crystal; space group; case; theory; remark; result; observed
Re₆SiGeC₂; P4/mmm, No. 123; -; PBE; -; theoretical band gap 0.00 eV; -
Li₄NH; I4₁/a, No. 88; -1% biaxial strain in the (100) plane; PBE0@PBE; -; theoretical lowest direct bandgap 4.115 eV; -
VKRb₂O₈; I4̄2m, No. 121; -; PBEsol; without LO-TO splitting; maximum zone-center phonon frequency (no LO-TO splitting) 958 1/cm; -
AlBN₂; P6̄m2, No. 187; at 6 GPa; PW91; -; m_h* (harmonic average over directions) 1.748 m_e; -
Al₂Ga₃As₂Sb₃; Imm2, No. 44; -; HSE06@PBE; -; theoretical lowest direct bandgap 0.968 eV; -
NbAs; I4₁md, No. 109; -1.2% biaxial strain in the (001) plane; PBEsol; without LO-TO splitting; maximum zone-center phonon frequency (no LO-TO splitting) 280 1/cm; unstrained NbAs (body-centred tetragonal, non-centrosymmetric (C4v), I41md): highest zone-centre phonon 275 cm⁻¹ (single crystal, 300 K, Raman spectroscopy)
GeSiO₄; Fmmm, No. 69; at 12 GPa; PBE; doubtful; m_h* (harmonic average over directions) 1.804 m_e; -
BiFeO3; R3c; on the lattice of BiNiO3; PBE; -; magnetic moment 0.67 μ_B/atom; BiFeO3 (perovskite): saturation moment per atom 0.01 μB (in a saturating field, 5 K, weak ferromagnetism of canted antiferromagnet, epitaxial film, SQUID magnetometry)
PtSi; P6₃mc, No. 186; -; PBEsol; -; "electronic DOS in a window of about ±0.2 eV centered on the Fermi energy 0.318 states/eV per atom; Fermi-surface average of v_F 9.365 10⁵ m/s; total-energy difference E − E_P213 174.7 meV/atom"; -
Ga₃InO₆; R3, No. 146; +1.5% uniaxial strain along [0001]; HSE06@PBE; -; theoretical lowest direct bandgap 3.830 eV; In0.5Ga1.5O3 (alloy, monoclinic beta-Ga2O3 type (dominant), C2/m): band gap 4.55 eV (film)
Al₅AgCo; Cm, No. 8; -; MACE-MPA-0 (machine-learned potential); -; formation energy -0.13 eV atom⁻¹; -
MoRuN₂; R3̄m, No. 166; at 6 GPa; PBEsol; -; average volume per atom 9.5 A^3/atom; -
NiPtGe₂; Pmn2₁, No. 31; -; WC; -; theoretical band gap 0.00 eV; -
BaHfAl4; F-43m; +2% biaxial strain in the (111) plane; PBE; -; "electronic DOS in a window of about ±0.2 eV centered on the Fermi energy 0.719 states/eV per atom; elastic strain energy 5.477 meV/atom; mean in-plane stress σ_∥ (positive = tensile) 2.031 GPa"; -
PbPd₅Si; R3m, No. 160; -; PBEsol; -; average volume per atom 16.7 A^3/atom; -
MgCdZnO3; P3m1; +1.5% uniaxial strain along [1-100]; CHGNet 0.3.0 (machine-learned potential); without LO-TO splitting; maximum zone-center phonon frequency (no LO-TO splitting) 524 1/cm; -
Si₄GeC₂Sn; Pm, No. 6; -; PBEsol; -; theoretical band gap 0.00 eV; -
Nb₂Sr₃S₇; C2/m, No. 12; -; PBEsol; doubtful; electronic DOS in a window of about ±0.4 eV centered on the Fermi energy 0.272 states/eV per atom; -
Sr2RuPbO6; I4/m; -; WC; -; magnetic moment 0.23 μ_B/atom; -
ZrSnS4; Cmmm; -; PET-OMat-S (machine-learned potential); without LO-TO splitting; maximum zone-center phonon frequency (no LO-TO splitting) 364 1/cm; -
rock-salt CaS; Fm-3m; +2.4% biaxial strain in the (111) plane, other dimensions held; PBE; -; "elastic strain energy 10.79 meV/atom; mean in-plane stress σ_∥ (positive = tensile) 2.965 GPa"; -
InFeO3; P63/mmc; -3% biaxial strain in the (0001) plane, other dimensions held; PBEsol; -; theoretical band gap 0.00 eV; -
Ti₂SrBaO₆; Amm2, No. 38; -; PET-OMat-S (machine-learned potential); -; configurational energy (Imm2 ordering taken as zero) -6.095 meV/atom; -
GeSi5; Imm2; +3.6% shear strain between [100] and [001]; GLLB-SC; -; conduction-band effective mass 0.29 m_e; -
SnHgCu₂S₄; Pmn2₁, No. 31; -; PBE; -; total-energy difference E − E_I4̄2m 4.62 meV/atom; -
Re₂SeTe₃; P3m1, No. 156; -; rev-vdW-DF2; -; theoretical band gap 0.00 eV; -
Ge₃N₄; I4̄3d, No. 220; +1.5% biaxial strain in the (111) plane, other dimensions held; PBE0@PBE; -; theoretical band gap 3.62 eV; -
SiGa; I4̄m2, No. 119; -; PBE; -; average volume per atom 17.2 A^3/atom; -
Ge₅Si₇; P3m1, No. 156; -1% biaxial strain in the (10-10) plane; HSE06; -; theoretical band gap 0.61 eV; -
Al4Ge; R-3m; -; r2SCAN; -; theoretical band gap 0.46 eV; -
SnS; F-43m; -; rVV10; -; "D_calc 3.610 g/cm3; nearest-neighbor distance averaged over all atoms 2.824 angstrom; length of lattice vector a 6.522 angstrom; minimum nearest-neighbour distance for Sn 2.824 angstrom"; SnS (orthorhombic, Pnma): density 5.22 g/cm³ (298 K)
Al₂GaAsSb₂; Imm2, No. 44; at 3 GPa; PBEsol+D3(BJ); -; theoretical lowest direct bandgap 0.703 eV; -